DFT results

With HISS+SOC, we obtain for TaCo₂Al₅ (#139) (at p = 6 GPa) a density of states within about 0.2 eV of the Fermi level of 0.094 states/eV per atom. Calculations on Ru2CoNiSi4 (Cmmm) (+0.5% biaxial strain in the (010) plane) with DFT-LDA (remark: doubtful: the average over energy may be far from the value at the Fermi level itself, and can even change the other way) yield a density of states within about 0.2 eV of the Fermi level of 0.636 states/eV per atom. Calculations on UCu₂Si₂ (#129) (+2% biaxial strain parallel to (100)) with DFT (r2SCAN) yield a density of states within about 0.2 eV of the Fermi level of 0.689 states/eV per atom, a spin polarisation near the Fermi level of 54.67 % and a largest spin moment on one atom of 2.349 μB. Measurements on unstrained UCu2Si2 (I4/mmm) find an ordered moment of 2 μB (for U, neutron powder diffraction). With rVV10, we obtain for SnVS2Se2 (P-6m2) a density of states within about 0.2 eV of the Fermi level of 0.566 states/eV per atom, a spin polarisation near the Fermi level of 18.15 % and a largest spin moment on one atom of 1.237 μB. With vdW-DF2, we obtain for TiFe₂Al (#123) (-0.75% biaxial strain parallel to (100)) a density of states within about 0.2 eV of the Fermi level of 1.253 states/eV per atom, a mean Fermi velocity of 1.880 10⁵ m/s, a spin polarisation near the Fermi level of -26.33 %, a largest spin moment on one atom of 0.181 μB, an energy relative to the unstrained cell of 1.658 meV/atom and a mean in-plane stress, positive in tension of -2.490 GPa. With DFT-LDA, we obtain for Mn₃Pt₂PdNi₂ (#47) a density of states within about 0.2 eV of the Fermi level of 0.770 states/eV per atom, a spin polarisation near the Fermi level of 22.54 % and a largest spin moment on one atom of 3.365 μB. With DFT (PBEsol), we obtain for TaPd₂In (#123) (cell parameters taken from ZrPd₂In) a density of states within about 0.2 eV of the Fermi level of 0.799 states/eV per atom, a mean Fermi velocity of 2.963 10⁵ m/s, an elastic constant C11 of 126.9 GPa, an elastic constant C12 of 140.4 GPa, an elastic constant C13 of 91.12 GPa and an elastic constant C33 of 135.0 GPa. With mBEEF, we obtain for VPbO₂ (#166) a density of states within about 0.2 eV of the Fermi level of 0.982 states/eV per atom, a mean Fermi velocity of 1.965 10⁵ m/s, a spin polarisation near the Fermi level of 92.67 % and a largest spin moment on one atom of 1.885 μB.